Simulation summary

When monoclinic GeSi8C3 in Cm is calculated with GFN1-xTB (tight binding), the V/N is 17.2 Å^3/atom. When rhombohedral hafnium tin oxide HfSnO4 in R-3m is calculated with MACE-MPA-0 (machine-learned potential), the V/N is 11.0 Å^3/atom. We ran DFT-PBEsol on orthorhombic zirconium molybdenum nitride ZrMoN2 in Pmma and found that its V/N is 10.9 Å^3/atom. When CsPbBr3 in Amm2 (+2.4% uniaxial strain along [010]) is calculated with DFT-PBEsol, the V/N is 39.9 Å^3/atom. Measurements on unstrained CsPbBr3 (Pnma) find a volume of 39.83 Å³/atom (diffraction).